Calculated properties

r2SCAN meta-GGA run on As1 Ga1 In4 Sb4 [R3m], external pressure of 4.5 GPa (remark: without LO-TO splitting) finished: highest-frequency Γ mode without LO–TO splitting = 231 cm⁻¹
r2SCAN meta-GGA run on Cu3 In1 Sb1 [P-6m2] finished: V/N = 17.4 Å3/atom
GW (G0W0 from PBEsol) run on Mg5SSeTe3 [R3m], +1.6% uniaxial strain along [0001], other dimensions held finished: calculated energy band gap = 2.71 eV
DFT-LDA run on TaV3Ge2C2 [P3m1] finished: calculated energy band gap = 0.00 eV
HSE06 hybrid DFT run on Ag1 Sc2 Zn1 [Cmcm] finished: electronic DOS in a window of about ±0.2 eV centered on the Fermi energy = 0.501 states/eV per atom
rVV10 run on 4H-GaSe, -1% axial strain in the [1-100] direction finished: calculated energy band gap = 0.41 eV [measured: GaSe (P63mc): band gap 3.5 eV (film, 1 layer, 77 K, scanning tunnelling spectroscopy)]
PET-OMat-S (machine-learned potential) run on HfGaAl2 [P4/mmm] (remark: without LO-TO splitting) finished: highest-frequency Γ mode without LO–TO splitting = 296 cm⁻¹
r2SCAN meta-GGA run on NaAgYInI6 [R3], +1% biaxial strain in the (0001) plane finished: energy difference ΔE with respect to the unstrained lattice = 0.552 meV atom⁻¹, mean in-plane stress σ∥ (positive = tensile) = 0.223 GPa
r2SCAN meta-GGA run on Mg2SiGeSe6 [R3] finished: electron effective mass m* = 0.36 mₑ
GGA-PBEsol run on Ge1 La1 Ta1 [P4/nmm] finished: calculated energy band gap = 0.00 eV
DFT-LDA run on Al3 Ga1 In1 Sb5 [Imm2] (remark: doubtful: it includes the strain energy of another functional's geometry) finished: ΔHf = -0.11 eV per atom
GGA-PBEsol run on Nb5Ga [P2/m], +1.5% uniaxial strain along [100], other dimensions held (remark: doubtful: it relaxed to a cell whose proportions differ from the given one's by over 8%; without LO-TO splitting) finished: highest-frequency Γ mode without LO–TO splitting = 235 cm⁻¹